Calculated properties

Ba2Fe2O5 (P4/mmm) (spins 90° spiral) was studied in HSE, where its magnetic moment equals 0.00 μ_B/atom.
Within HSE06+D3, Al<sub>3</sub>Ga<sub>5</sub>Se<sub>7</sub>Te (P3m1, no. 156) (-2.25% biaxial strain in the (0001) plane, other dimensions held) is found to have a calculated lowest direct band-gap energy E<sub>dir</sub> of 1.438 eV, a strain-induced change in total energy of 10.13 meV/atom and an average in-plane normal stress (+ tensile, − compressive) of -2.895 GPa.
Within HSE12s, hexagonal B<sub>2</sub>Nb is found to have a D(E) averaged from about 0.2 eV below to about 0.2 eV above E<sub>F</sub> of 0.290 states/eV per atom and a mean Fermi velocity ⟨v<sub>F</sub>⟩ of 9.798 10⁵ m/s.
Within r²SCAN, PdInSn (P4mm) (at 4 GPa) is found to have a lattice constant a of 3.191 angstrom, a unit-cell parameter c of 11.87 angstrom, a ρ of 9.345 g/cm^3 and an avg. NN distance r<sub>NN</sub> of 2.896 angstrom.
intermetallic IrNi<sub>7</sub> (Fm-3m, no. 225) was studied in r²SCAN, where its D(E) averaged from about 0.2 eV below to about 0.2 eV above E<sub>F</sub> equals 1.249 states/eV per atom, its spin polarization near E<sub>F</sub> equals -69.30 % and its largest on-site spin moment equals 0.885 μ_B.
Within HSE, LuAgSe<sub>2</sub> (lutetium silver selenide) (P-42<sub>1</sub>m, no. 113) is found to have a calculated VBM–CBM gap of 1.95 eV.
GeS<sub>2</sub> (I-42d, no. 122) was studied in RS-DDH, where its calculated VBM–CBM gap equals 4.11 eV. In experiments on GeS2 (phase not stated), the band gap is 3.4 eV.
Within DFT-LDA, intermetallic URhIn (P-62m, no. 189) (+1.5% biaxial strain in the (0001) plane) is found to have a D(E) averaged from about 0.2 eV below to about 0.2 eV above E<sub>F</sub> of 2.321 states/eV per atom, a spin polarization near E<sub>F</sub> of 61.36 % and a largest on-site spin moment of 1.533 μ_B.
Within GW (G0W0 from r2SCAN), AgGaOS (Pc, no. 7) (P1 order with 50% unlike pairs) is found to have a calculated VBM–CBM gap of 1.61 eV.
Within OFR2, Ti<sub>2</sub>PtSe<sub>6</sub> (titanium platinum selenide) (C2/m, no. 12) (at 6 GPa) is found to have a D(E) averaged from about 0.2 eV below to about 0.2 eV above E<sub>F</sub> of 0.165 states/eV per atom.
Within r²SCAN, IrGe4 (P3121) is found to have a lattice constant a of 6.235 angstrom, a unit-cell parameter c of 7.802 angstrom, a ρ of 9.156 g/cm^3, an avg. NN distance r<sub>NN</sub> of 2.551 angstrom, a shortest Ir nearest-neighbour distance of 2.532 angstrom and a longest center-to-vertex distance in the Ir coordination polyhedron of 2.594 angstrom. In the lab, it shows a = 6.209, c = 7.779 Å (single crystal, 300 K, X-ray diffraction).
B2 InTe was studied in GW (G0W0 from PBEsol) (remark: doubtful: the k-mesh, or the interpolation on it, may be too coarse), where its D(E) averaged from about 0.2 eV below to about 0.2 eV above E<sub>F</sub> equals 0.571 states/eV per atom.